Simulation summary

Within r2SCAN meta-GGA, Al3CuRu4 (P4/mmm, No. 123) is found to have a formation energy of -0.42 eV per atom.

Within DFT (PBEsol), InNi4La (Cmmm, No. 65) is found to have a V/N of 15.5 Å³/atom.

PbFe (P6/mmm, No. 191) (120-degree spin ordering) was studied in DFT (PBEsol), where its net magnetic moment μ equals 0.00 Bohr magnetons per atom.

Within DFT (PBEsol), Zr2Fe8SiGe3 (Amm2) (no spin) is found to have a density of states within about 0.4 eV of the Fermi energy of 1.212 states/eV per atom and a ΔE relative to the FM-initialized calculation of 52.09 meV per Fe atom.

Within B3LYP, CuBC4N4 (P-43m, No. 215) (biaxial ε∥ = -2%, (110) plane) (remark: doubtful: the step to a band edge, which was taken from another method's bands, may not hold here) is found to have a computed bandgap energy of 5.13 eV.

Experimentally, LaH2 (Fm-3m) has a volume of 15.09 Å³/atom (diffraction). fluorite-type LaH2 was studied in DFT-LDA, where its V/N equals 14.3 Å³/atom.

GaCdCuS3 (Cm, No. 8) (P1-ordered, unlike-pair fraction 57%) was studied in AM05, where its average electron effective mass equals 0.12 m₀.

Within PET-OMAD-S (machine-learned potential), ZrCu2S3 (Cc, No. 9) (remark: without LO-TO splitting) is found to have an ω_max(Γ) of 381 cm^-1.

Sn5Si10C (P3m1, No. 156) was studied in HSE06 hybrid DFT, where its density of states within about 0.4 eV of the Fermi energy equals 0.108 states/eV per atom.

Experiment gives unstrained AgAlO2 (R-3m) an optical gap of 3.6 eV (powder, diffuse reflectance). Within DFT (PBEsol), delafossite AgAlO2 (R-3m) (-0.8% uniaxial strain along [1-100]) is found to have a computed bandgap energy of 1.47 eV.

TiAl3-type InPd3 (I4/mmm, No. 139) was studied in DFT (PBEsol), where its V/N equals 15.7 Å³/atom.

FePtSe (P-3m1) (on the lattice of FeNiSe) was studied in LDA (VWN), where its density of states within about 0.2 eV of the Fermi energy equals 0.792 states/eV per atom, its spin polarisation of the electronic states near the Fermi level equals -16.89 % and its maximum site-projected spin moment equals 2.439 μ_B.

Sr2TiMoO6 (Fm-3m) was studied in PET-OMat-S (machine-learned potential), where its V/N equals 12.8 Å³/atom.

Cu4Ag2PdIn3Sn2 (Pm) (+3% uniaxial strain along [001]) was studied in GAM, where its computed bandgap energy equals 0.00 eV.

C2CuN2Se2 (C2/m, No. 12) was studied in r2SCAN+D3(BJ), where its minimum first-shell coordination distance d_min of N equals 1.161 Å and its longest N–X distance (X = first-shell neighbor) equals 1.161 Å.

Within HSE06 hybrid DFT, V2CoIrSi2 (P-4m2) (-2% uniaxial strain along [110]) is found to have a computed direct band gap of 1.376 eV, an E_strain of 4.138 meV atom⁻¹ and a uniaxial stress (tension positive) of -4.702 GPa.

C7Cl5N (Pc) was studied in rVV10, where its lowest optical phonon frequency at Γ (imaginary shown as negative) equals 18.00 cm^-1.

AlCdSbSe (R3m, No. 160) was studied in r2SCAN meta-GGA, where its formation energy equals -0.54 eV per atom.

Within MS2, ZnFe6Si (P-6m2, No. 187) is found to have a density of states within about 0.2 eV of the Fermi energy of 0.738 states/eV per atom, a spin polarisation of the electronic states near the Fermi level of -22.92 % and a maximum site-projected spin moment of 2.243 μ_B.

SnNbS2Se2 (P-3m1, No. 164) was studied in HSE06 hybrid DFT (remark: doubtful: it includes the strain energy of another functional's geometry), where its formation energy equals -0.63 eV per atom.

Cd5S3Te2 (Imm2, No. 44) (biaxial ε∥ = -0.75%, (010) plane) was studied in DFT (PBEsol), where its E_strain equals 0.940 meV atom⁻¹ and its mean in-plane stress σ∥ (positive = tensile) equals -0.584 GPa.

Within MACE-MPA-0 (machine-learned potential), IrLaSbO6 (P312, No. 149) ((0001)-plane biaxial strain: -4.5%, cell clamped out of plane) is found to have an E_strain of 62.93 meV atom⁻¹ and a mean in-plane stress σ∥ (positive = tensile) of -17.45 GPa.

Within optB88-vdW, Pd2TeSe6 (P-31m, No. 162) (remark: without LO-TO splitting) is found to have an ω_max(Γ) of 201 cm^-1.

KCsTeF6 (P312, No. 149) was studied in DFT (PBEsol) (remark: doubtful: two programs disagree under PBEsol), where its hole effective mass mh* harmonically averaged over directions equals 4.208 m₀.